Simulation summary

| formula | space group | system | functional | remark | theoretical band gap [eV] | measured |
|---|---|---|---|---|---|---|
| Y3TiO | Pm-3m | with the lattice vectors of Y3ZrO | MS-PBEl | - | 0.00 | - |
| Rb3CrTe4 | I-43m | -1.5% biaxial strain in the (001) plane, other dimensions held | WC | - | 0.00 | - |
| CrF6 | R-3 | - | r2SCAN+rVV10 | - | 1.88 | - |
| C2H6N10S2 | P-1 | - | HSE06+D3 | - | 3.43 | - |
| Pt5Se6Te4 | P-3m1 | -0.75% uniaxial strain along [1-100] | HSE06+D3(BJ) | - | 0.00 | - |
| MoRu3Ni2 | Amm2 | +1% [100] uniaxial strain | r2SCAN+rVV10 | - | 0.00 | - |
| SrPb5Te6 | C2/m | - | HSE06 hybrid DFT | - | 1.57 | - |
| Cu2CdGeSe2Te2 | P1 | - | r2SCANh | - | 0.71 | - |
| SrPdPb3 | I4mm | - | r2SCAN+rVV10+SOC | - | 0.00 | - |
| AgIn5 | Cmmm | +1.6% (100) biaxial strain, out-of-plane dimension fixed | r2SCAN meta-GGA | - | 0.00 | - |
| Pb3CdSe4 | I4/mmm | - | GW (G₀W₀@r2SCAN) | - | 0.77 | - |
| Cr2Mo5 | C2/m | - | HSE06 hybrid DFT | - | 0.00 | - |
| Zn6S2SeTe3 | P3m1 | - | r2SCAN meta-GGA | - | 0.79 | - |
| La4Ir3Zn | Pmm2 | [100] axis strained by +4.5%, remaining dimensions unchanged | vdW-DF-cx | - | 0.00 | - |
| Mn2FeSi | F-43m | - | PBEsol+SOC | doubtful | 0.00 | - |
| Ru2CoAgAl6 | Amm2 | at 10 GPa | HSE06 hybrid DFT | - | 0.00 | - |
| TlSrF3 | Pm-3m | - | DD-PBE0 | - | 7.70 | - |
| LuHI2 | P63/mmc | -0.8% [11-20] uniaxial strain | HLE17 | - | 4.15 | - |
| C17H13F3O5S | P-1 | - | PBEsol+D3(BJ) | - | 1.58 | - |
| In2Ni3As | R-3m | - | r2SCAN meta-GGA | - | 0.00 | - |
| Mg3MnO4 | Cmmm | - | AM05 | not the ground state | 0.75 | - |
| ordered Cu2Cd0.5Hg0.5SnSe2Te2 | Amm2 | - | WC | - | 0.00 | - |
| SrO | P63/mmc | - | DFT-LDA | - | 2.97 | SrO (rocksalt, Fm-3m): band gap = 6.1 eV (powder, O K-edge XES and XAS) |
| BTe3O3F15 | P63/m | - | evGW0@r2SCAN | - | 9.67 | - |
| InMnGaCl6 | P312 | ferromagnetically ordered | r2SCANh | - | 2.84 | - |
| InGa2TiP4 | P-42m | - | r2SCAN meta-GGA | - | 0.00 | - |
| ordered In0.625Al0.375P0.5Sb0.5 | R3m | +1.6% (0001) biaxial strain, out-of-plane dimension fixed | mBEEF | - | 0.00 | - |
| MgCd6S7 | R3m | -0.75% biaxial strain in the (0001) plane | DFT (PBEsol) | - | 1.21 | - |
| beta-MgMoO4 | C2/m | under biaxial strain of -1.5% in the (001) plane | PBEsol0 | - | 6.02 | MgMoO4 (C2/m): optical gap = 4.97 eV (the energy at which the edge's Urbach tails converge, from 100 to 500 K, by optical absorption, on a single crystal) |
| CdIn2SiO6 | R3 | - | r2SCAN+D3(BJ) | - | 1.92 | - |
| Sr2HFBr2 | P-4m2 | with the lattice vectors of Ba2HFBr2 | r2SCAN meta-GGA | - | 4.62 | - |
| CuAgAl2Te4 | Aem2 | - | HSE06 hybrid DFT | - | 0.98 | - |